| formula | symmetry | system | experiment | functional | result |
|---|---|---|---|---|---|
| CrSn2 | P6422 | - | - | DFT-LDA | mean density of states in a window of roughly ±0.2 eV centred on E_F 0.890 states/eV per atom; spin polarisation near the Fermi level 32.36 %; largest local spin magnetic moment μ_spin 2.263 μ_B |
| IrO2 | P4_2/mnm | (100) facet, 4.5 Å film | - | MACE-MPA-0 (machine-learned potential) | E_surf 1.62 J m-2 |
| ZrSnS4 | P2/m | - | - | HSE06 hybrid DFT | calculated bandgap 0.52 eV |
| ZrGeTe | P4/nmm | - | volume 21.42 Å³/atom (diffraction) | r2SCAN meta-GGA | cell volume per atom 21.9 A^3/atom |